Calculated properties

formula  symmetry  system  functional  atomic volume [A^3/atom]  experimental value
tetragonal ordered In2.5Ga0.5S4  I-4  at 2 gigapascals  DFT (LDA)  20.8  -
Zr4NiCu  Cmmm  -  optPBE-vdW  19.2  -
monoclinic InGaAl2N3Sb  Pm  -  DFT-HSE06  16.9  -
monoclinic ordered HfS1.5Te0.5  Pm  -  rVV10  25.4  -
orthorhombic Ag3Sb  Pmmn  (010)-plane biaxial strain: +1.5%  DFT-r2SCAN  19.7  unstrained Ag3Sb (Pmmn): volume 19.03 Å³/atom (diffraction)
monoclinic Ag5AuO4  C2/m  -  DFT-r2SCAN  16.5  -
tetragonal ScRhPtSn  I-4m2  -  PET-MAD-S 1.6 (machine-learned potential)  16.9  -
tetragonal Ta3Pd2  I4/mmm  (001)-plane biaxial strain: +2%  SevenNet-0 (machine-learned potential)  17.3  -
cubic NbRh2  Fd-3m  -  HSE12  15.1  -
BeZn2CdSe4  P-42m  -  DFT-r2SCAN  22.6  -
Cu2ZrCl6  R-3  -  PET-OMat-S+D3(BJ) (machine-learned potential)  22.4  -
cubic PoO2  Fm-3m  (001)-plane biaxial strain: +3%  DFT-r2SCAN  14.1  unstrained PoO2 (Fm-3m): volume 15.33 Å³/atom (diffraction)